Computed values

Calculations on orthorhombic Cd$_2$AlPN$_4$ in Pmn2$_1$ with mBEEF yield a volume of 12.1 Å³/atom.
Calculations on defect chalcopyrite cadmium indium telluride in I$\bar{4}$ (at p = 1 GPa) with vdW-DF3-opt2 yield a volume of 34.1 Å³/atom. Measurements on CdIn2Te4 (I-4) at ambient pressure find a volume of 34.10 Å³/atom (diffraction).
Calculations on MgZrPdZn in F-43m with r2SCAN yield a volume of 17.3 Å³/atom.
With PET-MAD-S 1.6 (machine-learned potential), we obtain for trigonal GeSn$_6$C in P3m1 ((0001) plane strained biaxially by +2.4%) a volume of 29.7 Å³/atom.
Calculations on triclinic antimony trisulfide (Sb$_2$S$_3$) in P$\bar{1}$ with PET-OMat-S+D3(BJ) (machine-learned potential) yield a volume of 25.9 Å³/atom. When Sb2S3 (Pnma) is measured, the volume is 24.37 Å³/atom (diffraction).
Calculations on antiperovskite AuCa3N with HSE12s yield a volume of 22.6 Å³/atom. As measured, it has a volume of 22.42 Å³/atom (diffraction).
With OFR2, we obtain for trigonal TiNbAu in P$\bar{3}$m1 a volume of 16.6 Å³/atom.
Calculations on trigonal ordered In$_{1.5}$Ga$_{0.5}$BSb$_3$ in P3m1 with PET-OMat-S+D3(BJ) (machine-learned potential) yield a volume of 27.7 Å³/atom.
Calculations on rhombohedral Hf$_2$NbC$_2$ in R$\bar{3}$m with HSEsol yield a volume of 13.9 Å³/atom.
With PET-OMat-S (machine-learned potential), we obtain for Al in Fm-3m (-2.4% uniaxial strain along [111]) a volume of 16.3 Å³/atom. As measured, unstrained Al (Fm-3m) has a volume of 16.60 Å³/atom (diffraction).
With SevenNet-0 (machine-learned potential), we obtain for L21 Co$_2$FeAl ((001) plane strained biaxially by -1%) a volume of 11.5 Å³/atom.
With PBEsol+D3(BJ), we obtain for trigonal tellurium (Te) in P3$_1$21 (uniaxial [0001] strain of -0.5%) (remark: doubtful: it relaxed to a cell whose proportions differ from the given one's by over 8%) a volume of 31.0 Å³/atom. Experiment gives unstrained Te (P3121) a volume of 33.94 Å³/atom (diffraction).